Experiment gives CSi (R3m) at ambient pressure a volume of 10.36 Å³/atom (diffraction). Within Vashishta (force field), 4H-CSi (P = 9 GPa) is found to have a volume of 10 Å³/atom. In experiments on CuInSe2 (I-42d) at ambient pressure, the highest zone-centre phonon is 212 cm⁻¹ (unpolarised far-infrared reflectivity). CuAu-type CuInSe2 (P = 2 GPa) was studied in DFT (PBE) (remark: without LO-TO splitting), where its highest zone-center phonon frequency equals 207 cm-1. Nb2S7SeW2 (P3m1) (-1.5% strain applied along the [1-100] axis) was studied in PBE+D3(BJ) (remark: doubtful), where its density of states within about 0.4 eV of the Fermi level equals 0.362 states/eV per atom. HMoTi (Amm2) (ε_biax = -0.8% in the (001) plane) was studied in DFT (PBEsol), where its theoretical band gap equals 0.0 eV. Within DFT (PBEsol), C2SiTi (P6_3mc) is found to have a formation energy of -0.1 eV/atom. HfN2Zr (P4/mmm) was studied in DFT (PBEsol), where its lattice constant a equals 3.200 Å, its lattice constant c equals 4.530 Å, its density equals 10.66 g/cm³ and its mean distance to the nearest neighbour equals 2.263 Å. Within DFT (r2SCAN), Cr2MnTe4 (C2/m) is found to have a density of states within about 0.2 eV of the Fermi level of 0.303 states/eV per atom, a spin polarisation near the Fermi level of 63.31 % and a largest spin moment on one atom of 4.099 μB. Within AM05, FeB-type SiTi (Pnma) is found to have a density of states within about 0.2 eV of the Fermi level of 0.295 states/eV per atom. Within DFT (r2SCAN), TlSe-type GaInSe2 (ε_biax = +1.5% in the (110) plane) is found to have an energy relative to the unstrained cell of 2.228 meV/atom and a mean in-plane stress, positive in tension of 0.957 GPa. CrNaO2 (C2/m) (+3% strain applied along the [001] axis) was studied in DFT (PBEsol), where its lattice constant a equals 5.012 Å, its lattice constant b equals 2.975 Å, its lattice constant c equals 5.761 Å, its density equals 4.375 g/cm³, its mean distance to the nearest neighbour equals 2.090 Å and its shortest distance from Cr to its first shell of neighbours equals 2.003 Å. Within rev-vdW-DF2, ReS2Te2W (P-6m2) (remark: without LO-TO splitting) is found to have a highest zone-center phonon frequency of 398 cm-1. Experimentally, GeMgO3 (Pbca) at ambient pressure has an optical gap of 5.68 eV (polycrystal, 295 K, diffuse reflectance). GeMgO3 ilmenite (P = 2.5 GPa) was studied in DFT (PBEsol), where its theoretical band gap equals 4.0 eV.